DFT results

WNi3Zn2 in P4/mmm by DFT-r2SCAN => phonon-limited basal-plane resistivity at 300 K 12.01 μΩ cm, phonon-limited electrical resistivity ρc at 300 K 12.19 μΩ cm, λep 0.266, electron mean free path at 300 K 9.854 nm
Cu2CdPbTe4 in I-42m by WC => D(E) averaged from about 0.2 eV below to about 0.2 eV above EF 0.263 states/eV per atom
BAl4As4Sb in I-4m2 by DFT (LDA) => mean atomic volume 21 Å^3/atom
ZnYPd2 in P4/mmm by DFT-r2SCAN => D(E) averaged from about 0.2 eV below to about 0.2 eV above EF 0.397 states/eV per atom, avg. Fermi velocity vF 6.331 10⁵ m/s, direction-averaged Drude plasma frequency 5.450 eV, basal-plane Drude plasma energy ħω_p 5.526 eV, c-axis unscreened plasma energy 5.294 eV, product of resistivity and electron mean free path, averaged over directions 12.24 10⁻¹⁶ Ω m²
wurtzite ZnSe in P63mc, -0.5% uniaxial deformation along [11-20] by DFT-r2SCAN => lattice constant a 4.000 Å, cell parameter along the c axis 6.577 Å, density ρ 5.278 g/cm³, mean distance to the closest neighbouring atom 2.450 Å, minimum distance from Zn to its nearest neighbors 2.450 Å, first-shell Zn bond distance (max.) 2.457 Å; vs observed: unstrained ZnSe (wurtzite, P63mc): a = 4.003, c = 6.54 Å, density 5.266 g/cm³
NiAu in P4/nmm, at 8 GPa by DFT (LDA) => magnetization M 0.2 μB/atom
wurtzite InN in P63mc, +1.5% uniaxial deformation along [1-100] by DFT-r2SCAN => average strain perpendicular to the loading direction -0.471 %
Al3NP2 in P3m1, -2% biaxial strain in the (0001) plane by DFT-HSE06 => out-of-plane strain ε⊥ for the (0001) orientation 0.931 %
MoV2C2 in R-3m, on the lattice of TiV2C2 by DFT-PBEsol => phonon-limited basal-plane resistivity at 300 K 33.47 μΩ cm, phonon-limited electrical resistivity ρc at 300 K 24.24 μΩ cm, λep 0.962, electron mean free path at 300 K 2.631 nm
rhombohedral LaAlO3 in R-3c, +1.6% uniaxial strain along [0001] by AM05 => calculated band gap Eg 3.7 eV; vs observed: unstrained LaAlO3 (R-3c): band gap 5.6 eV (single crystal, optical measurement)
Li2ZnSiS2Se2 in C2 by DFT-r2SCAN => orientationally averaged effective hole mass (harmonic average) 1.145 m_0
In4AsP3 in Cm by DFT-r2SCAN => orientationally averaged effective hole mass (harmonic average) 0.163 m_0
BeCu2GeSe3S in Cm by DFT-PBEsol => formation energy from the elements -0.4 eV per atom
CaNi3ZnAl in P2/m by r2SCAN+rVV10 => D(E) averaged from about 0.2 eV below to about 0.2 eV above EF 0.536 states/eV per atom
Mg2ZnCdSe4 in Cm, (010) plane strained biaxially by +2% by DFT-PBEsol => static εr 9
TiMo4 in R-3m by DFT-r2SCAN (remark: without LO-TO splitting) => highest-frequency Γ mode without LO–TO splitting 284 1/cm
TiC in I4/mmm by SCAN => D(E) averaged from about 0.4 eV below to about 0.4 eV above EF 0.138 states/eV per atom
2H-SnS2 in P-3m1 by HSE12s => calculated band gap Eg 2.3 eV; vs observed: band gap 2.28 eV (single crystal, p-type, halogen-free vapor transport, 5% excess sulfur)
NaCd2AlS4 in I-42m by r2SCAN+rVV10+SOC => orientationally averaged effective hole mass (harmonic average) 0.801 m_0
TiFe2Co2Au in Imm2, (001) plane strained biaxially by +2% by DFT-PBEsol (remark: doubtful) => D(E) averaged from about 0.2 eV below to about 0.2 eV above EF 0.787 states/eV per atom, spin polarization near EF -37.03 %, largest atomic spin magnetic moment 2.210 Bohr magnetons, strain energy Es 9.492 meV per atom, avg. in-plane stress (+ = tension) 5.923 GPa
Rb2AsF5 in I4mm by PET-MAD-S 1.6 (machine-learned potential) => softest optical mode frequency at q = 0 (negative if unstable) 66.09 1/cm
Mg4VO5 in I4/m by DFT-PBEsol (remark: not the ground state) => magnetization M 0.3 μB/atom
Hg3ZnSTe3 in R3m, (11-20) plane strained biaxially by +2.4% by DFT (LDA) => strain energy Es 7.991 meV per atom, avg. in-plane stress (+ = tension) 1.824 GPa
HgCd2SSe2 in P3m1 by DFT-HSE06 => calculated band gap Eg 0.8 eV
MgBe2P2 in P-3m1 by DFT-PBEsol => shear modulus (VRH average) 60.40 GPa, isotropic Young's modulus in the Voigt–Reuss–Hill (VRH) scheme 149.0 GPa, C11 201.6 GPa, C12 47.22 GPa, C13 39.56 GPa
Ga4PSb3 in P-4m2 by PET-OMat-S+D3(BJ) (machine-learned potential) => formation energy from the elements -0.1 eV per atom
Mg2STe in I-42d, at 1 GPa by DFT-r2SCAN (remark: without LO-TO splitting) => highest-frequency Γ mode without LO–TO splitting 344 1/cm
PtPd2Cd in P4/mmm by DFT (LDA) => C13 193.7 GPa, C33 240.2 GPa, C44 87.32 GPa, Poisson's ratio (Voigt–Reuss–Hill average) 0.385, polycrystalline longitudinal elastic wave velocity vl 4.383 km/s, polycrystalline transverse sound velocity 1.893 km/s
Li3GaP2O8 in C2/m by DFT-r2SCAN => orientationally averaged effective hole mass (harmonic average) 1.884 m_0
Cs6B2AsP3 in P1 by DFT-r2SCAN (remark: without LO-TO splitting) => highest-frequency Γ mode without LO–TO splitting 1126 1/cm
SnB2TiO6 in R-3, (11-20) plane strained biaxially by -0.8% by DFT-PBEsol => mean atomic volume 11 Å^3/atom
CaClI in C2/m, ε = +3% along [001], all other strain components zero by r2SCAN+D3(BJ) (remark: without LO-TO splitting) => highest-frequency Γ mode without LO–TO splitting 236 1/cm